Task: estimate the PBE result for Cr5FeAs3 [Imm2, No. 44].
Answer: a 6.949 angstrom, b-axis length 10.72 angstrom and cell length c 6.446 angstrom

Q: What does PBE give for manganese bismuth [P6_3/mmc, No. 194] (spins alternating (0001) planes)?
A: The a is 4.327 angstrom, the cell length c is 5.746 angstrom, the crystallographic density D_x is 9.408 g/cm3 and the mean distance to the closest neighbouring atom is 2.877 angstrom.
Measurements on MnBi (NiAs type, P63/mmc) find a = 4.27, c = 6.15 Å and a density of 9040 kg/m³.

Task: estimate the PBE result for SnTiReTe6 [Cm, No. 8] (remark: doubtful).
Answer: a 16.46 angstrom and cell length c 9.990 angstrom

Q: What does PBEsol give for HfVCSi [R3m, No. 160] (at 10 GPa)?
A: The a is 3.031 angstrom, the cell length c is 19.16 angstrom, the crystallographic density D_x is 8.808 g/cm3, the mean distance to the closest neighbouring atom is 2.202 angstrom, the minimum first-shell distance around Si is 2.553 angstrom and the maximum first-shell Si–neighbour separation r_max is 3.031 angstrom.

Task: estimate the PBE result for Lu4AlNbO10 [Cc, No. 9] (-2.4% biaxial strain in the (100) plane).
Answer: a 15.08 angstrom, b-axis length 6.689 angstrom, cell length c 10.38 angstrom, crystallographic density D_x 7.229 g/cm3, mean distance to the closest neighbouring atom 1.934 angstrom and minimum first-shell distance around Nb 1.828 angstrom

Task: estimate the PBEsol result for TaVS5 [P2/m, No. 10] (at 2 GPa).
Answer: a 4.565 angstrom, b-axis length 4.042 angstrom, cell length c 14.66 angstrom, crystallographic density D_x 4.819 g/cm3, mean distance to the closest neighbouring atom 2.283 angstrom and minimum first-shell distance around V 2.184 angstrom

Task: estimate the r2SCAN result for HfWO4 [P2_1, No. 4].
Answer: a 5.032 angstrom, b-axis length 4.991 angstrom, cell length c 5.318 angstrom, crystallographic density D_x 10.84 g/cm3, mean distance to the closest neighbouring atom 2.057 angstrom and lattice parameter β (conventional cell) 102.2 deg

Task: estimate the PBEsol result for WMoN2 [P3m1] (+2.25% uniaxial strain along [0001]).
Answer: a 2.879 angstrom, cell length c 6.452 angstrom, crystallographic density D_x 11.04 g/cm3, mean distance to the closest neighbouring atom 2.010 angstrom, minimum first-shell distance around N 1.998 angstrom and maximum first-shell N–neighbour separation r_max 2.065 angstrom

Task: estimate the LDA result for ScAlN2 [P-6m2].
Answer: a 3.495 angstrom, cell length c 4.303 angstrom, crystallographic density D_x 3.646 g/cm3, mean distance to the closest neighbouring atom 2.018 angstrom, minimum first-shell distance around Sc 2.018 angstrom and maximum first-shell Sc–neighbour separation r_max 2.151 angstrom

Q: What does PBE+U give for copper(II) orthovanadate [P-1, No. 2]?
A: The a is 5.171 angstrom, the b-axis length is 6.311 angstrom and the cell length c is 6.549 angstrom.

Task: estimate the PBEsol result for WMo3Ru12 [Pmm2, No. 25] (-2% uniaxial strain along [001]).
Answer: a 4.330 angstrom, b-axis length 5.481 angstrom, cell length c 9.226 angstrom, crystallographic density D_x 12.78 g/cm3, mean distance to the closest neighbouring atom 2.665 angstrom and minimum first-shell distance around W 2.674 angstrom

Q: What does rev-vdW-DF2 give for MoSeTe [P6_3mc, No. 186] (+1.5% biaxial strain in the (0001) plane)?
A: The a is 3.476 angstrom, the cell length c is 13.44 angstrom, the crystallographic density D_x is 7.144 g/cm3, the mean distance to the closest neighbouring atom is 2.623 angstrom, the minimum first-shell distance around Se is 2.565 angstrom and the maximum first-shell Se–neighbour separation r_max is 2.565 angstrom.

Task: estimate the PBEsol result for ScTaMn4 [P-6m2] (+2.4% biaxial strain in the (0001) plane).
Answer: a 4.887 angstrom, cell length c 7.681 angstrom, crystallographic density D_x 9.318 g/cm3, mean distance to the closest neighbouring atom 2.503 angstrom, minimum first-shell distance around Sc 2.767 angstrom and maximum first-shell Sc–neighbour separation r_max 2.977 angstrom

Task: estimate the rev-vdW-DF2 result for WReTe4 [P-6m2, No. 187] (at 4 GPa).
Answer: a 3.503 angstrom, cell length c 13.33 angstrom, crystallographic density D_x 10.32 g/cm3, mean distance to the closest neighbouring atom 2.712 angstrom and mean distance between the tungsten site and the 6 closest atoms 2.728 angstrom

Q: What does r2SCAN+D3(BJ) give for Ga2TeSe [P3m1, No. 156] (at 4 GPa)?
A: The a is 3.833 angstrom, the cell length c is 31.09 angstrom, the crystallographic density D_x is 5.810 g/cm3, the mean distance to the closest neighbouring atom is 2.455 angstrom, the minimum first-shell distance around Se is 2.464 angstrom and the maximum first-shell Se–neighbour separation r_max is 2.468 angstrom.

Q: What does PBEsol give for MnFe3Ni3Co [Pmm2, No. 25]?
A: The a is 4.008 angstrom, the b-axis length is 8.027 angstrom, the cell length c is 5.453 angstrom, the crystallographic density D_x is 8.660 g/cm3, the mean distance to the closest neighbouring atom is 2.396 angstrom and the minimum first-shell distance around Co is 2.401 angstrom.

Q: What does PBE give for Zr2Ti4NbN7 [R-3m, No. 166] (+1% biaxial strain in the (0001) plane)?
A: The a is 3.127 angstrom, the cell length c is 52.67 angstrom, the crystallographic density D_x is 6.309 g/cm3, the mean distance to the closest neighbouring atom is 2.188 angstrom, the minimum first-shell distance around Zr is 2.251 angstrom and the maximum first-shell Zr–neighbour separation r_max is 2.261 angstrom.

Task: estimate the r2SCAN result for ScInGa2Al2N6 [Cm, No. 8] (+0.5% biaxial strain in the (100) plane).
Answer: a 11.89 angstrom, b-axis length 3.287 angstrom, cell length c 7.810 angstrom, crystallographic density D_x 4.919 g/cm3, mean distance to the closest neighbouring atom 1.948 angstrom and minimum first-shell distance around Ga 1.915 angstrom

Q: What does rev-vdW-DF2 give for GeSb2SeTe3 [R3m, No. 160]?
A: The a is 4.218 angstrom, the cell length c is 40.74 angstrom, the crystallographic density D_x is 6.172 g/cm3 and the mean distance to the closest neighbouring atom is 2.955 angstrom.

Task: estimate the r2SCAN result for HfSnO4 [P-4m2, No. 115] (at 3 GPa).
Answer: a 3.547 angstrom, cell length c 5.280 angstrom, crystallographic density D_x 9.028 g/cm3, mean distance to the closest neighbouring atom 2.028 angstrom and mean distance between the tin site and the 4 closest atoms 2.034 angstrom

Task: estimate the PBE result for Zn2SeTe [R3m, No. 160] (-2% biaxial strain in the (0001) plane).
Answer: a 4.136 angstrom, cell length c 20.90 angstrom, crystallographic density D_x 5.429 g/cm3, mean distance to the closest neighbouring atom 2.516 angstrom, minimum first-shell distance around Te 2.601 angstrom and maximum first-shell Te–neighbour separation r_max 2.668 angstrom

Task: estimate the PBE result for TaNbCN [Cm, No. 8] (at 6 GPa).
Answer: a 7.697 angstrom, b-axis length 2.985 angstrom, cell length c 5.168 angstrom, crystallographic density D_x 11.29 g/cm3, mean distance to the closest neighbouring atom 2.219 angstrom and minimum first-shell distance around Nb 2.222 angstrom

Task: estimate the PBEsol result for CdZnF4 [Cmmm, No. 65] (at 6 GPa).
Answer: a 6.816 angstrom, b-axis length 6.842 angstrom, cell length c 3.268 angstrom, crystallographic density D_x 5.531 g/cm3, mean distance to the closest neighbouring atom 2.022 angstrom and minimum first-shell distance around F 1.950 angstrom

Task: estimate the PBE result for BaTiO3 [Amm2] (+3% uniaxial strain along [010]).
Answer: a 3.926 angstrom, b-axis length 5.982 angstrom, cell length c 5.924 angstrom, crystallographic density D_x 5.567 g/cm3, mean distance to the closest neighbouring atom 2.054 angstrom and minimum first-shell distance around Ba 2.769 angstrom
Measurements on BaTiO3 (Amm2) find a = 3.99, b = 5.669, c = 5.682 Å (diffraction, on the paper's own axes). Measurements on unstrained BaTiO3 (perovskite type) find a density of 6.039 g/cm³ (X-ray cell volume).